Computed values

CaO2Zn (No. 156) was studied in LDA (remark: doubtful: it includes the strain energy of another functional's geometry), where its formation energy equals -2.38 eV per atom.
Within PBE, CFe3Hg (No. 221) is found to have a formation energy of 0.20 eV per atom.
GaS (P-6m2) was studied in HSE06@PBE, where its calculated band gap equals 2.24 eV. As measured, GaS (P63/mmc) has a band gap of 2.5 eV.
Within PET-OMAD-S (machine-learned potential), ordered Sn0.2Ge0.8S0.2Se0.8 (No. 12) (remark: without LO-TO splitting) is found to have a highest zone-center phonon of 181 cm⁻¹.
ordered PbS0.25Se0.5Te0.25 (No. 12) (uniaxial [010] strain of +1%) was studied in HSE06, where its calculated smallest direct gap equals 0.832 eV.
Within rev-vdW-DF2, GeS4Sb2 (No. 160) (uniaxial [11-20] strain of +4.5%) is found to have an energy relative to the unstrained cell of 9.026 meV/atom and a uniaxial stress, positive in tension of 2.805 GPa.
Within SevenNet-0 (machine-learned potential), C2NbSi (No. 186) is found to have an elastic constant C44 of 48.63 GPa, a Poisson's ratio (Hill average) of 0.345, a longitudinal speed of sound in a polycrystal of 7.631 km/s, a transverse speed of sound in a polycrystal of 3.713 km/s and an elastic Debye temperature of 537.5 K.
Within PBE+U, AlMg3 (No. 221) is found to have a calculated band gap of 0.00 eV.
8H-CSi ((0001) in-plane biaxial strain of +1.5%, no out-of-plane cell relaxation) was studied in PBE, where its mean distance to the nearest neighbour equals 1.909 Å, its shortest distance from C to its first shell of neighbours equals 1.907 Å and its longest distance from C to its first shell of neighbours equals 1.923 Å.
Within AM05, Al3ScN4 (P-43m) is found to have a formation energy of -1.33 eV per atom.
CuGaS2 (P4/mmm) was studied in LDA, where its formation energy equals -0.45 eV per atom.
Within LAK, C4VZr5 (No. 164) (constrained to the Ti5VC4 lattice) is found to have a density of states within about 0.2 eV of the Fermi level of 0.264 states/eV per atom.
MoSeTe (No. 187) was studied in optB88-vdW, where its elastic constant C13 equals 17.63 GPa, its elastic constant C33 equals 63.09 GPa and its elastic constant C44 equals 15.64 GPa.
Within PBEsol, L12 AuPd3 (biaxially strained by +2% in the (110) plane) is found to have a lowest optical phonon at the zone centre (negative if imaginary) of 117.3 cm⁻¹.
Within PBEsol, LiNRu (No. 186) (biaxially strained by +2.4% in the (0001) plane) is found to have a strain normal to the (0001) plane of -2.359 %.
ZnBi2O6 (Pmn21) (-2.4% uniaxial strain along [010]) was studied in PBE, where its longest distance from Bi to its first shell of neighbours equals 2.207 Å and its mean transverse strain equals 0.644 %.
N2OSi2 (No. 36) (under an applied pressure of 4 GPa) was studied in HSEsol, where its calculated smallest direct gap equals 6.774 eV.
GeScZn (No. 189) was studied in rSCAN, where its volume equals 17.3 Å³ per atom.
In3NPAs (P3m1) (+1.5% biaxial strain in the (0001) plane) was studied in PBE, where its strain normal to the (0001) plane equals -0.940 %.
ordered Ta0.75Nb0.25Ru (No. 47) (under an applied pressure of 6 GPa) was studied in PBE, where its density of states within about 0.2 eV of the Fermi level equals 0.845 states/eV per atom.
IrCo (R-3m) (+3.6% uniaxial strain along [11-20]) was studied in LDA, where its calculated band gap equals 0.00 eV.
Within HSE06, a freestanding sheet of ordered W0.5Mo0.5S2 (both in-plane lattice constants changed by +2%) is found to have an electron affinity of 4.47 eV.
Within RPBE, Au (No. 225) is found to have a volume of 18.5 Å³ per atom. Experiment gives Au (Fm-3m) a volume of 16.96 Å³/atom (diffraction).
Within LDA, Co2Pd (P-3m1) is found to have a magnetic moment of 1.25 μB per atom.
ordered Cs0.5Na0.5Cd4Bi3 (No. 47) was studied in PET-OMat-S (machine-learned potential), where its volume equals 33.7 Å³ per atom.
Within PBEsol, La2GaAlO6 (P4/mmm) is found to have a volume of 11.2 Å³ per atom.
ordered Cd0.5Hg0.5V2O4 (No. 216) was studied in SevenNet-l3i5 (machine-learned potential) (remark: not the ground state), where its shear modulus (Hill average) equals 25.97 GPa, its Young's modulus (Hill average) equals 73.78 GPa, its elastic constant C11 equals 167.1 GPa, its elastic constant C12 equals 148.2 GPa and its elastic constant C44 equals 49.75 GPa.
Cl4CuFe (No. 65) was studied in PET-OMat-S (machine-learned potential), where its formation energy equals -0.81 eV per atom.
Ru6Ta5Ti (No. 10) (biaxially strained by -1% in the (010) plane) was studied in r2SCAN, where its density of states within about 0.4 eV of the Fermi level equals 0.556 states/eV per atom, its energy relative to the unstrained cell equals 4.189 meV/atom and its mean in-plane stress, positive in tension equals -4.297 GPa.
Within revPBE+D3(BJ), wurtzite BeO (No. 186) (biaxially strained by +0.8% in the (10-10) plane) is found to have an energy relative to the unstrained cell of 2.269 meV/atom and a mean in-plane stress, positive in tension of 5.809 GPa.
Sc5InN6 (P-3m1) was studied in PET-OMAD-S (machine-learned potential), where its volume equals 11.4 Å³ per atom.
Ag4CSSr (No. 187) was studied in PBEsol, where its density of states within about 0.2 eV of the Fermi level equals 0.234 states/eV per atom.